Formula  Space group  Theory  Computed VBM–CBM gap [eV]  experiment
BaPbHf2O6  Fm-3m  HSE06  4.40  -
F1 H3 Li4  P3m1  HSE06  5.45  -
β-CdIn2Se4  I-4  r²SCAN+rVV10  1.40  band gap 1.3 eV (β, indirect, absorption edge)
Li1 N3 Zn4  P3m1  HSE06  0.72  -
F3 Sb1  P2_1/m  r²SCAN+D3  5.14  F3 Sb1 (Ama2): optical gap 4.3 eV (UV-vis-NIR absorption edge)
1T'''-MoS2  P31m  r²SCAN+rVV10  0.70  -
NaSi2BO6  P1  r2SCAN  5.02  -
Bi1 F3 Hg1  R3m  HSE06  3.22  -
TlSbS2  Cm  HSE06  0.47  TlSbS2 (P-1): band gap 1.54 eV (300 K, indirect, electroabsorption)
KIrAs  P4/nmm  r²SCAN+rVV10  0.00  -
Cs2 Hg1 S2  C2/m  HSE06  3.15  -
Au3 Se2 Tl1  P-3m1  HSE06  1.23  -
LiBO2  Pna21  HSE06  10.04  LiBO2 (P21/c): optical gap 7.56 eV (vacuum-UV transmission cutoff)
InSeBr  Pmn21  r²SCAN+rVV10  1.99  -
Zr2PdN  Cmcm  r2SCAN  0.00  -
inverse spinel Mg2SnO4  Imma  HSE06  4.48  -
Ge1 Os1 S1  Pmn2_1  HSE06  0.98  -
RbGaO2  I-42d  HSE06  4.85  -
CaCl2  Pbcn  DD-r²SCANH  9.12  CaCl2 (Pnnm): band gap 10.5 eV (single crystal, XPS and quantum yield)
Au2 O4 Pd1  P4/m  PBEsol  0.22  -
Bi1 I2 Sb1  C2/m  r²SCAN+D4  1.01  -
Na2AuSb  R3m  HSE06  0.00  -
Cl3 I3 Sn1  P-1  r²SCAN+rVV10  1.56  -
Cu1 Lu1 O2  R-3m  r²SCAN+rVV10  2.75  -